Crystal & Symmetry & System & Functional & Remark & Result & observed \\
\hline
ScGeSb & P4/nmm & - & PET-OMat-S (machine-learned potential) & - & softest optical mode frequency at q = 0 (negative if unstable) 67.27 cm-1 & - \\
KBa2AsO5 & Immm & - & GAM & - & CBM effective mass 0.52 m_e & - \\
Nb3ReS8 & R3m & - & GFN1-xTB (tight binding) & doubtful: it relaxed to a cell whose proportions differ from the given one's by over 8% & compression modulus 68 GPa & - \\
Cd4Hg2S3TeSe2 & Cm & -3.6% (001) biaxial strain & HISS & - & mean atomic volume 26.6 Å3/atom & - \\
Cs3H2F & Immm & at a pressure of 1.5 GPa & DFT (r2SCAN) & - & softest optical mode frequency at q = 0 (negative if unstable) 45.25 cm-1 & - \\
Mg2TiO4 & Imma & - & DFT (r2SCAN) & without LO-TO splitting & highest phonon wavenumber at q = 0 (without LO–TO splitting) 815 cm-1 & Mg2TiO4 (alloy, Fd-3m): highest zone-centre phonon = 728 cm⁻¹ (Raman spectroscopy) \\
Li2MgHgN2 & R3m & - & DFT-PBEsol & without LO-TO splitting & highest phonon wavenumber at q = 0 (without LO–TO splitting) 519 cm-1 & - \\
H4ZnO2Br2 & C2/m & - & DFT-PBEsol & - & formation energy from the elements -1.04 eV/atom & H4ZnO2Br2 (phase not stated): formation enthalpy = -224 kcal/mol, or -1.079 eV/atom (298.15 K) \\
Pb2SiS4 & Ama2 & - & DFT (LDA) & - & CBM effective mass 0.84 m_e & - \\
AuInSn & F-43m & - & PET-OMAD-S (machine-learned potential) & - & polycrystalline shear modulus in the Voigt-Reuss-Hill approximation 7.18 GPa; Young's modulus (Voigt–Reuss–Hill average) 20.81 GPa; C11 81.28 GPa; C12 60.35 GPa; C44 5.56 GPa; Poisson's ratio from the Hill-averaged bulk and shear moduli 0.449 & - \\
LiHSe & R3m & - & DFT (r2SCAN) & doubtful: it relaxed to a cell whose proportions differ from the given one's by over 8% & mean atomic volume 18.7 Å3/atom & - \\
Zn2SSe & P-4m2 & - & hybrid DFT (HSE06) & - & calculated minimum direct band gap 2.790 eV & - \\